Calculated properties

formula	symmetry	system	measured	functional	average volume per atom [Å^3/atom]
SnS2	Fd-3m, #227	-	-	revTPSS	23
Li3As	P6/mmm, #191	-	Li3As (P63/mmc): volume 16.27 Å³/atom (diffraction)	DFT (PBE)	22
CuBO2	P21/c	-	-	SevenNet-0 (machine-learned potential)	12
B2 YCu	-	-	-	DFT (PBE)	21
Ca2ScTaO6	P4/mmm, #123	-	-	DFT (PBE)	13
SnSi2O6	C2, #5	under 8 GPa pressure	-	DFT-LDA	11
CsLiCoF4	P21/c, #14	-	-	PBE+U	19
InAlN2	P3m1, #156	-	-	CHGNet 0.3.0 (machine-learned potential)	13
PtZnSeTe	P4/mmm, #123	+1.2% strain applied along the [110] axis	-	r2SCAN meta-GGA	20
KCl	-	-	volume 30.94 Å³/atom (diffraction)	DFT (PBE)	32
hexagonal WO3	P6/mmm, #191	under 20 GPa pressure	WO3 (P6/mmm) at ambient pressure: volume 14.99 Å³/atom (diffraction)	DFT (PBE)	14
TiAl3-type TaGa3	-	+2% equibiaxial strain in (001)	unstrained TaGa3 (I4/mmm): volume 16.05 Å³/atom (diffraction)	PET-OMAD-S (machine-learned potential)	16
SrZnOTe	Cmcm	-	-	MACE-MPA-0 (machine-learned potential)	27
GaAlN2	R3m, #160	ordered R3m structure with 12% unlike-atom pairs	-	DFT (PBEsol)	11
Cu3PdN	Pm-3m, #221	-	-	DFT (PBEsol)	11
HfSi5N8	I-4, #82	-	-	PET-OMat-S (machine-learned potential)	11
MnFeCo2Ni4	Pmm2	-0.5% uniaxial strain along [001]	-	MEAM (force field)	11
SiCO4	P2, #3	-	-	SevenNet-0 (machine-learned potential)	10
InGa3Al2N6	R3, #146	-3% equibiaxial strain in (0001)	-	PET-OMAD-S (machine-learned potential)	11
Al2Mo	Fm-3m, #225	-	-	DFT-LDA	18
Rb2AuCuO2	C2/m, #12	-	-	DFT (PBEsol)	25
chalcopyrite ZnSiAs2	-	-3% equibiaxial strain in (100)	-	DFT (PBEsol)	21
CuGaS2	P3m1, #156	-	CuGaS2 (I-42d): volume 18.72 Å³/atom (diffraction)	DFT (PBEsol)	18
InGa2Al2Sb5	Imm2, #44	-1% equibiaxial strain in (100)	-	PBE+D3(BJ)	30